Formula  Space group  Case  Method  Remark  Average volume per atom [Å³ per atom]  lab value
NiAs-type AlAs  P6_3/mmc, #194  -  GGA-PBEsol  -  18  AlAs (F-43m): volume 22.67 Å³/atom (diffraction)
stannite CuInS4Zn2  I-42m, #121  -  GGA-PBEsol  -  20  -
monoclinic Bi3SbSe2Te4  Pm, #6  -  PBEsol+D3(BJ)  -  30  -
orthorhombic CuNi  Pmma, #51  -  GGA-PBEsol  -  11  -
hexagonal Cu3Ge2SiTi3  P-62m, #189  -  PET-OMat-S (machine-learned potential)  -  14  -
hexagonal AlAsN2Ti4  P-6m2, #187  -  SCAN  -  13  -
hexagonal BaSi2  P6/mmm, #191  biaxially strained by -2% in the (11-20) plane  HSE06 hybrid DFT  -  24  unstrained BaSi2 (P6/mmm): volume 26.87 Å³/atom (diffraction)
rhombohedral CaLa2O6V  R-3, #148  -  GGA-PBEsol  -  13  -
LiGeTaO5  C2/c  -  r2SCAN meta-GGA  -  12  volume 12.53 Å³/atom (293 K, diffraction)
monoclinic H4K4SSe2Te  Cm, #8  -  r2SCAN+D3(BJ)-ATM+SOC  -  26  -
tetragonal CdSb4Sn2Zn  I-4, #82  -  rev-vdW-DF2  -  35  -
tetragonal AgInSe4Zn2  I-42m, #121  biaxially strained by -4.5% in the (001) plane  GGA-PBEsol  -  24  -
monoclinic Br3I5V4  Cm, #8  -  BEEF-vdW  not the ground state  33  -
orthorhombic Cd2S2SeZn  Imm2, #44  -  Stillinger-Weber (force field)  -  24  -
Pb2SSe  I41/amd  at 2 GPa  SevenNet-l3i5 (machine-learned potential)  -  28  -
tetragonal CCr2LaSi2  P4/mmm, #123  under uniaxial strain of +0.5% in the [001] direction  DFT-LDA  -  14  -
MoSi2-type Ti2Zn  I4/mmm  -  r2SCAN meta-GGA  -  16  -
orthorhombic CGe3HfSi3  Pmm2, #25  -  r2SCAN meta-GGA  -  20  -
monoclinic Co6In4MnV  C2/m, #12  -  GGA-PBEsol  -  14  -
orthorhombic LaPt2Zn2  Fmmm, #69  -  GGA-PBEsol  -  19  -
InGa3BAs5  R3m  -  r2SCAN meta-GGA  -  22  -
rhombohedral AlN4Sc2Y  R-3m, #166  at a pressure of 9 GPa  DFT-LDA  -  11  -
trigonal BaOSZn  P3m1, #156  -  r2SCAN meta-GGA  -  21  BaOSZn (Cmcm): volume 19.47 Å³/atom (240 K, diffraction)
tetragonal AlAuSc2  P4/mmm, #123  -  HSE06 hybrid DFT  -  20  -